DFT results

bcc Fe (space group Im-3m); DFT-LDA; volume 10.5 Å³/atom; vs experimental value: volume = 11.73 Å³/atom (diffraction)